CsPS₂ in R3̄m was studied in PBEsol (remark: without LO-TO splitting), where its highest optical phonon frequency at Γ equals 345 cm-1.

BaAl2Te4 in I422 was studied in HSE06, where its volume equals 35.7 Å³ per atom. In the lab, BaAl2Te4 (P4/nbm) shows a volume of 34.77 Å³/atom (diffraction).

Zr₃CuAl₃Ge₂ in P6̄2m was studied in r²SCAN, where its unit cell dimension a equals 6.802 Å, its lattice constant c equals 3.825 Å, its density ρ equals 6.104 g/cm³ and its ⟨dNN⟩ equals 2.592 Å.

Hf2N2S in P-3m1 (+2.25% uniaxial strain along [0001]) was studied in vdW-DF-cx, where its calculated minimum direct energy gap equals 2.032 eV.

Within PBEsol+SOC, Co₂NiIn₃ in P4/mmm is found to have a magnetic moment of 0.20 μ_B/atom.

Within WC, ordered Sn₀.₅Si₀.₅O₂ in Cmmm (+3% (010) biaxial strain) is found to have a calculated minimum direct energy gap of 0.876 eV.

TiNbVBi in I4/mmm (-0.5% (100) biaxial strain) was studied in PET-OMAD-S (machine-learned potential), where its volume equals 17.8 Å³ per atom.

Within PET-OMat-S+D3(BJ) (machine-learned potential), AgCaCoH₆ in F4̄3m is found to have a longitudinal wave velocity of the polycrystalline aggregate of 4.751 km/s, an isotropic aggregate VS of 2.580 km/s and a Debye temperature (elastic) of 423.1 K.

Within r²SCAN, In4AsP3 in Pm-3m (-1% uniaxial strain along [110]) is found to have an average DOS within approximately ±0.2 eV of the Fermi level of 0.560 states/eV per atom, a strain-induced change in total energy of 0.585 meV/atom and an axial stress under uniaxial loading (tensile positive) of -0.954 GPa.

CsYS₂ in P6₃/mmc was studied in r²SCAN, where its volume equals 29.1 Å³ per atom.

Within B3PW91, CdGaPSe in R3m is found to have a calculated bandgap energy of 1.80 eV.

Within r²SCAN, Hf₂WIn in P4/mmm is found to have an average DOS within approximately ±0.2 eV of the Fermi level of 0.450 states/eV per atom, a Fermi-surface average of vF of 4.977 10⁵ m/s, an isotropic shear modulus μ (Hill approximation) of 67.78 GPa, an isotropic Young's modulus in the Voigt–Reuss–Hill (VRH) scheme of 175.3 GPa, an elastic tensor component C11 of 229.4 GPa and an elastic tensor component C12 of 111.6 GPa.

Within HSE06, Ag2Al in C2/m (remark: without LO-TO splitting) is found to have a highest optical phonon frequency at Γ of 233 cm-1.

Within HISS, NiB in Cmcm (-4.5% uniaxial strain along [010]) is found to have a calculated bandgap energy of 0.00 eV. Experiment gives unstrained NiB (Cmcm) a band gap of 0 eV (metallic, no gap).

Ru5RhAl6 in P4/mmm was studied in r²SCAN, where its volume equals 13.2 Å³ per atom.

Within PET-OMAD-S (machine-learned potential), ScTiRh4Ge4 in Cmmm is found to have a volume of 15.9 Å³ per atom.

ZrRuTe in F-43m was studied in PET-OMat-S (machine-learned potential), where its volume equals 21.0 Å³ per atom.

Within WC, Au₂In₂Sb in P3̄m1 (remark: doubtful) is found to have an average DOS within approximately ±0.2 eV of the Fermi level of 0.385 states/eV per atom.

Within SevenNet-l3i5 (machine-learned potential), Co4N in Pm-3m (+1.6% biaxial strain in the (001) plane) (remark: without LO-TO splitting) is found to have a highest optical phonon frequency at Γ of 449 cm-1.

C11b Ti₂Pd ((100)-plane biaxial strain: -4.5%, cell clamped out of plane) was studied in PET-OMat-S (machine-learned potential) (remark: without LO-TO splitting), where its highest optical phonon frequency at Γ equals 354 cm-1.

Within TASK, ordered Ba₀.₅Sr₀.₅AgP in P3̄m1 (remark: doubtful) is found to have an electron effective mass of 0.98 m₀.

HfTaNbC2 in Imm2 was studied in MACE-MPA-0 (machine-learned potential), where its lowest zone-centre optic mode frequency (negative when imaginary) equals 109.2 cm-1.

Within r²SCAN, ZnGe₂ in Fm3̄m is found to have a density ρ of 6.092 g/cm³, a ⟨dNN⟩ of 2.652 Å, a unit cell dimension a of 6.124 Å and an average Ge-site bond length (4 nearest neighbors) of 2.652 Å.

Sn₃S₃Se₂Te in R3 was studied in optB88-vdW, where its harmonic mean of the directional hole effective masses equals 0.576 m₀.

Within r2SCAN+rVV10, ordered Cd₀.₂Hg₀.₈Se₀.₄Te₀.₆ in I4̄m2 is found to have a volume of 32.4 Å³ per atom.

MnCo₂Ga₃ in P4/mmm (-1.2% (110) biaxial strain) was studied in LDA, where its average DOS within approximately ±0.2 eV of the Fermi level equals 0.468 states/eV per atom, its spin polarization ratio near the Fermi energy equals -10.68 % and its maximum site-projected spin moment equals 2.340 μB.

Within LDA, In₃TiAl₂Sb₆ in Pmm2 (remark: doubtful: it includes the strain energy of another functional's geometry) is found to have a heat of formation of -0.05 eV per atom.

Within HSE06, Be4SO3 in P-43m is found to have an electron effective mass of 0.44 m₀.

Within PET-OMat-S (machine-learned potential), MgTiCuIn in P4mm is found to have a bulk modulus B0 of 76 GPa.

BaSrPCl in R3m was studied in PBEsol+D3(BJ), where its heat of formation equals -1.76 eV per atom.

LaScIn₂O₆ in R3̄ (ε_[112̄0] = +0.8%, uniaxial) was studied in PBEsol0, where its calculated minimum direct energy gap equals 5.111 eV.

Within AM05, Li2CsI3 in P-4m2 (at 4 GPa) is found to have a volume of 31.4 Å³ per atom.